Computed values

GaLaPtZn2 [#107]
functional: PET-MAD-S 1.6 (machine-learned potential)
V/N: 19.4 A^3/atom

Li2TlAsI6 [R-3]
functional: hybrid DFT (HSE06)
V/N: 38.3 A^3/atom

C49 titanium disilicide [#63], (100) biaxial strain, ε = +2%
functional: SevenNet-0 (machine-learned potential)
V/N: 14.6 A^3/atom
experiment: unstrained TiSi2 (Fddd): volume 14.14 Å³/atom (diffraction)

NbTaV [#74]
functional: MS0
V/N: 16.7 A^3/atom

rock-salt InP [Fm-3m], -2.25% uniaxial strain along [111]
functional: hybrid DFT (HSE06)
V/N: 20.4 A^3/atom
experiment: unstrained InP (F-43m): volume 25.03 Å³/atom (diffraction)

GeIn4O14Si3 [#6]
functional: DFT (PBEsol)
V/N: 12.0 A^3/atom

Sb2SnTe4 [#166], (0001) biaxial strain, ε = -2.4%
functional: DFT (LDA)
V/N: 30.5 A^3/atom
experiment: unstrained Sb2SnTe4 (R-3m): volume 31.94 Å³/atom (diffraction)

PdPtScZn [#119]
functional: DFT (PBEsol)
V/N: 15.3 A^3/atom

Al4C4Si [#186], under uniaxial strain of +3% in the [1-100] direction
functional: MS2
V/N: 11.4 A^3/atom
experiment: unstrained Al4C4Si (P63mc): volume 11.20 Å³/atom (298 K, diffraction)

Ga3InN4 [#38], (001) biaxial strain, ε = -2%
functional: DFT (r2SCAN)
V/N: 12.2 A^3/atom

CuInSnS4 [I-4]
functional: DFT (PBEsol)
V/N: 23.0 A^3/atom

Au2LaSi2 [#69]
functional: DFT (r2SCAN)
V/N: 19.6 A^3/atom
experiment: Au2LaSi2 (I4/mmm): volume 19.15 Å³/atom (diffraction)

LiRbS [#187]
functional: MACE-MPA-0 (machine-learned potential)
V/N: 25.9 A^3/atom
experiment: LiRbS (P4/nmm): volume 23.67 Å³/atom (diffraction)

AuGaTi [#216]
functional: DFT (r2SCAN)
V/N: 18.5 A^3/atom

BeMgS4Zn2 [#160]
functional: PET-OMat-S (machine-learned potential)
V/N: 19.4 A^3/atom

MgNa2Sb2Zn [#115]
functional: BLYP+D3
V/N: 26.2 A^3/atom

CN3Nb3Ta [#99]
functional: DFT (r2SCAN)
V/N: 10.9 A^3/atom

Al3Ga2InS3Se3 [#157]
functional: DFT (LDA)
V/N: 23.0 A^3/atom

Au2InSi3 [#115]
functional: hybrid DFT (HSE06)
V/N: 19.5 A^3/atom

SnPtS2Te2 [P2/m], -2.4% uniaxial strain along [100]
functional: DFT (LDA)
remark: doubtful: it relaxed to a cell whose proportions differ from the given one's by over 8%
V/N: 23.2 A^3/atom

titanium(II) sulfide [#187]
functional: hybrid DFT (HSE06)
V/N: 14.5 A^3/atom
experiment: TiS (R-3m): volume 14.86 Å³/atom (diffraction)

MgSi4 [I4/m]
functional: MACE-MPA-0 (machine-learned potential)
V/N: 15.8 A^3/atom

BaCaS2 [#194]
functional: N12
V/N: 26.5 A^3/atom

Ti2GeC MAX phase [P63/mmc]
functional: hybrid DFT (HSE06)
V/N: 13.1 A^3/atom